| Compound | Space group | Case | Method | Remark | Result | expt. |
|---|---|---|---|---|---|---|
| Mn₂O₃ | No. 206 | - | DFT-PBEsol | - | formation energy -1.64 eV per atom | formation enthalpy -958 kJ/mol (cubic, 298 K) |
| Sc₂BiSbTe₆ | No. 8 | - | PET-OMat-S+D3(BJ) (machine-learned potential) | - | volume 30.3 Å³ per atom | - |
| PdCu₄In | No. 216 | - | DFT-r2SCAN | - | formation energy -0.11 eV per atom | - |
| HfZr₂Se₆ | No. 163 | - | SG4 | doubtful | mean electronic relative permittivity 12.60; long-wavelength refractive index (mean over directions) 3.550 | - |
| C₁₀H₁₂Br₂CuN₄O₂ | No. 2 | pressurized to 1 GPa | rVV10 | - | volume 10.0 Å³ per atom | C10H12Br2CuN4O2 (P-1) at ambient pressure: volume 10.84 Å³/atom (123 K, diffraction) |
| Pt₂AgCu₃Al₂ | No. 160 | - | EAM (force field) | without LO-TO splitting | highest zone-center phonon frequency 270 cm⁻¹ | - |
| Hf₂VIn | No. 123 | under biaxial strain of +1% in the (001) plane | DFT-PBEsol | - | volume 19.3 Å³ per atom | - |
| CTe2 | P42/mnm | at 2 GPa | r2SCAN+D3(BJ)-ATM | - | volume 31.0 Å³ per atom | - |